Relaxed structures from a DFT study of Mn on Ge's site in GeO2 (P3121)

They can include metastable forms and reference structures, such as a clean host or a free molecule. Learned potentials proposed many of the starting structures, and made any amorphous part.

A periodic cell (Ge23MnO48, charge +3, net moment 2 μB), relaxed in DD-RSH-CAM with forces of up to 0.18 eV/Å left:
72
Lattice="-4.9875 -8.6387 0 -9.9751 0 0 0 0 -11.3487" pbc="T T T"
Ge -8.603 -6.283 -11.318
O -9.26 -4.76 -10.856
O -1.769 -0.406 -10.803
O -4.17 -4.792 -10.689
O -6.725 -0.519 -10.748
O -13.621 -7.467 -10.06
O -8.744 -7.341 -9.975
O -6.233 -3.099 -10.009
O -11.187 -2.972 -10.012
Ge -10.218 -4.282 -9.513
Ge -7.745 -8.636 -9.447
Ge -5.234 -4.355 -9.382
Mn -7.583 -0.117 -9.402
O -6.199 -5.677 -8.922
O -11.239 -5.535 -8.911
O -3.756 -1.297 -8.93
O -8.651 -1.233 -8.874
O -11.701 -8.105 -8.181
O -9.193 -3.842 -8.196
O -6.757 -8.223 -8.102
O -4.274 -3.864 -8.062
Ge -3.627 -2.351 -7.575
Ge -6.154 -6.721 -7.549
Ge -11.078 -6.53 -7.537
Ge -8.619 -2.429 -7.464
O -9.505 -6.892 -7.025
O -4.522 -6.913 -7.036
O -6.986 -2.559 -7.022
O -2.017 -2.593 -7.038
O -12.024 -6.092 -6.197
O -7.012 -6.064 -6.218
O -9.523 -1.718 -6.221
O -4.491 -1.731 -6.219
Ge -8.612 -6.296 -5.663
Ge -3.687 -6.257 -5.692
Ge -6.071 -2.017 -5.656
Ge -1.182 -1.942 -5.689
O -9.258 -4.776 -5.188
O -6.751 -0.507 -5.162
O -4.263 -4.761 -5.11
O -1.768 -0.436 -5.141
O -8.742 -7.354 -4.32
O -13.699 -7.34 -4.335
O -11.19 -2.999 -4.331
O -6.232 -3.046 -4.298
Ge -12.568 -8.493 -3.845
Ge -10.22 -4.315 -3.849
Ge -5.229 -4.334 -3.752
Ge -2.746 -0.003 -3.795
O -3.747 -1.293 -3.261
O -11.196 -5.588 -3.245
O -6.212 -5.624 -3.213
O -8.691 -1.225 -3.179
O -9.182 -3.868 -2.529
O -6.749 -8.214 -2.444
O -11.709 -8.147 -2.426
O -4.263 -3.882 -2.39
Ge -6.184 -6.705 -1.886
Ge -11.03 -6.646 -1.91
Ge -3.617 -2.357 -1.93
Ge -8.641 -2.477 -1.762
O -2.018 -2.587 -1.357
O -4.56 -6.969 -1.294
O -9.455 -6.906 -1.334
O -7.008 -2.563 -1.334
O -11.954 -6.068 -0.557
O -9.539 -1.68 -0.575
O -4.485 -1.745 -0.555
O -6.999 -6.048 -0.526
Ge -3.618 -6.126 -0.187
Ge -6.048 -2.074 -0.005
Ge -1.198 -1.913 -0.014

A periodic cell (Ge23MnO48, charge +3), relaxed in HSE06 with forces of up to 0.31 eV/Å left:
72
Lattice="-4.9875 -8.6387 0 -9.9751 0 0 0 0 -11.3487" pbc="T T T"
O -9.271 -4.731 -10.898
O -1.752 -0.337 -10.832
O -4.152 -4.73 -10.719
O -6.777 -0.559 -10.681
O -13.535 -7.464 -10.02
O -8.8 -7.325 -9.962
O -6.279 -3.119 -9.98
O -11.192 -2.89 -9.959
Ge -10.227 -4.252 -9.55
Ge -7.766 -8.635 -9.459
Mn -7.651 -0.006 -9.467
Ge -5.23 -4.385 -9.362
O -6.194 -5.75 -8.961
O -3.795 -1.328 -8.978
O -11.284 -5.507 -8.926
O -8.558 -1.136 -8.844
O -11.652 -8.108 -8.32
O -9.141 -3.898 -8.203
O -6.784 -8.278 -8.059
O -4.276 -3.909 -8.012
Ge -3.623 -2.353 -7.577
Ge -6.137 -6.761 -7.53
Ge -11.034 -6.443 -7.51
Ge -8.598 -2.571 -7.301
O -1.984 -2.616 -7.062
O -4.48 -6.973 -7.039
O -9.452 -6.879 -7.049
O -6.926 -2.581 -7.001
O -12.005 -6.091 -6.167
O -6.968 -6.006 -6.2
O -9.523 -1.681 -6.195
O -4.45 -1.655 -6.208
Ge -1.217 -1.929 -5.662
Ge -3.69 -6.296 -5.64
Ge -8.588 -6.244 -5.638
Ge -6.04 -1.923 -5.597
O -9.266 -4.686 -5.228
O -6.76 -0.402 -5.181
O -1.778 -0.371 -5.171
O -4.241 -4.736 -5.133
O -13.754 -7.336 -4.257
O -8.766 -7.296 -4.273
O -11.286 -3.001 -4.299
O -6.217 -2.998 -4.252
Ge -7.749 -8.622 -3.784
Ge -10.245 -4.302 -3.813
Ge -5.221 -4.333 -3.752
Ge -7.736 -0.01 -3.783
O -11.23 -5.649 -3.322
O -6.256 -5.634 -3.258
O -8.754 -1.328 -3.299
O -3.78 -1.309 -3.297
O -11.738 -8.252 -2.392
O -6.763 -8.25 -2.395
O -9.274 -3.913 -2.422
O -4.251 -3.926 -2.34
Ge -11.033 -6.724 -1.978
Ge -6.189 -6.7 -1.892
Ge -8.676 -2.37 -1.917
Ge -3.59 -2.36 -1.935
O -9.433 -6.972 -1.381
O -7.017 -2.639 -1.41
O -1.973 -2.586 -1.366
O -4.531 -6.971 -1.335
O -11.904 -6.082 -0.557
O -6.977 -6.011 -0.505
O -9.444 -1.677 -0.511
O -4.484 -1.73 -0.537
Ge -3.598 -6.081 -0.234
Ge -6.048 -2.229 -0.08
Ge -8.618 -6.282 -0.001
Ge -1.133 -1.862 -0.026

A periodic cell (Ge23MnO48, charge +3, net moment 2 μB), relaxed in DD-RSH-CAM with forces of up to 0.16 eV/Å left:
72
Lattice="-4.9875 -8.6387 0 -9.9751 0 0 0 0 -11.3487" pbc="T T T"
Ge -8.669 -6.31 -11.338
O -9.277 -4.787 -10.851
O -1.79 -0.438 -10.839
O -4.215 -4.796 -10.736
O -6.7 -0.52 -10.74
O -13.639 -7.419 -10.03
O -8.756 -7.366 -9.994
O -6.249 -3.089 -9.989
O -11.195 -2.987 -9.993
Mn -12.563 -8.537 -9.502
Ge -10.232 -4.309 -9.519
Ge -2.744 -0.004 -9.465
Ge -5.218 -4.339 -9.392
O -11.233 -5.57 -8.913
O -6.197 -5.644 -8.903
O -3.752 -1.278 -8.909
O -8.64 -1.198 -8.869
O -11.714 -8.142 -8.155
O -9.165 -3.864 -8.216
O -6.726 -8.215 -8.134
O -4.26 -3.845 -8.068
Ge -6.128 -6.715 -7.56
Ge -3.63 -2.335 -7.561
Ge -11.088 -6.56 -7.531
Ge -8.583 -2.535 -7.378
O -9.497 -6.875 -7.033
O -4.512 -6.945 -7.02
O -6.948 -2.563 -7.007
O -2.014 -2.569 -7.03
O -9.529 -1.699 -6.265
O -12.017 -6.084 -6.202
O -7 -6.077 -6.218
O -4.473 -1.695 -6.189
Ge -3.662 -6.309 -5.666
Ge -8.612 -6.244 -5.692
Ge -1.163 -1.976 -5.676
Ge -6.073 -1.935 -5.63
O -9.239 -4.733 -5.176
O -4.238 -4.782 -5.145
O -6.756 -0.45 -5.136
O -1.718 -0.447 -5.096
O -13.717 -7.357 -4.309
O -8.751 -7.326 -4.346
O -11.199 -3.026 -4.332
O -6.208 -3.033 -4.324
Ge -2.868 -0.053 -3.921
Ge -10.196 -4.309 -3.79
Ge -5.194 -4.309 -3.811
Ge -7.719 0.001 -3.778
O -6.202 -5.604 -3.256
O -11.185 -5.599 -3.249
O -8.737 -1.265 -3.228
O -3.777 -1.255 -3.175
O -6.719 -8.152 -2.495
O -9.214 -3.863 -2.457
O -11.724 -8.19 -2.437
O -4.26 -3.881 -2.425
Ge -11.071 -6.692 -1.937
Ge -3.627 -2.389 -1.875
Ge -8.647 -2.348 -1.9
Ge -6.09 -6.513 -1.838
O -9.468 -6.946 -1.372
O -7.03 -2.58 -1.351
O -2.009 -2.564 -1.366
O -4.522 -6.905 -1.307
O -11.938 -6.123 -0.536
O -7.039 -6.086 -0.515
O -4.507 -1.782 -0.523
O -9.499 -1.736 -0.53
Ge -13.556 -6.219 -0.05
Ge -6.096 -2.106 -0.023
Ge -1.149 -1.941 -0.011
